DFT results

When tetragonal intermetallic CsIn3 in I-4m2 is calculated with PET-OMAD-S (machine-learned potential), the atomic volume is 34.6 Å³/atom. In the lab, CsIn3 (I-4m2) shows a volume of 34.77 Å³/atom (diffraction).
We ran LDA on orthorhombic intermetallic WIr2Co in Ama2 and found that its atomic volume is 13.2 Å³/atom.
When trigonal AsAu2Ca2Sb in P3m1 (+2% (0001) biaxial strain) is calculated with MACE-MPA-0 (machine-learned potential), the energy relative to the unstrained structure is 7.585 meV atom⁻¹ and the ⟨σ∥⟩ (tension positive) is 2.369 GPa.
We ran r2SCAN on hexagonal In2SnN (indium tin nitride) in P6_3/mmc and found that its atomic volume is 20.1 Å³/atom.
We ran MS-PBEl on monoclinic HfNbCrN3 (hafnium niobium chromium nitride) in C2/m (remark: not the ground state; doubtful: it includes the strain energy of another functional's geometry) and found that its relative energy vs. Imm2 ordering is -8.087 meV atom⁻¹.
We ran HLE17 on orthorhombic Sr2Bi2S7 (strontium bismuth sulfide) in Imma (pressure: 4 GPa) (remark: doubtful) and found that its D(E) averaged from about 0.4 eV below to about 0.4 eV above EF is 0.285 states/eV per atom.
We ran PBEsol on Pt8Zr in I4/mmm and found that its D(E) averaged from about 0.2 eV below to about 0.2 eV above EF is 0.909 states/eV per atom, its GH is 96.15 GPa, its Young's modulus E in the Hill approximation is 257.6 GPa, its C11 is 410.2 GPa, its C12 is 170.4 GPa and its C13 is 222.4 GPa.
When tetragonal RbBe4As3 (rubidium beryllium arsenide) in P4/mmm is calculated with LDA, the C33 is 80.04 GPa, the C44 is 32.86 GPa, the Voigt-Reuss-Hill Poisson ratio ν_VRH is 0.219, the aggregate compressional wave velocity VP is 4.923 km/s, the transverse wave speed cT in a polycrystalline solid is 2.953 km/s and the Debye temperature from elastic wave velocities is 378.3 K.